Simulation summary

GGA-PBE gives the rubidium potassium telluride RbKTe in F-43m, No. 216 a K0 of 12 GPa.
PET-OMAD-S (machine-learned potential) gives the potassium sodium indium fluoride K2NaInF6 in Fm-3m, No. 225 a VRH shear modulus G of 21.38 GPa, an E_VRH of 54.57 GPa, a stiffness matrix element C11 of 84.55 GPa, a stiffness matrix element C12 of 18.57 GPa, a stiffness matrix element C44 of 15.89 GPa and a Hill-averaged Poisson ratio of 0.276.
LDA gives macedonite (PTO) (at 10 GPa) a mean atomic volume of 11.4 A^3/atom. Experimentally, PbTiO3 (P4mm) at ambient pressure has a volume of 12.63 Å³/atom (diffraction).
r²SCAN+D3(BJ) predicts that the calcium magnesium arsenide CaMg2As2 in P-3m1, No. 164 has a mean atomic volume of 22.9 A^3/atom. As measured, it has a volume of 23.26 Å³/atom (diffraction).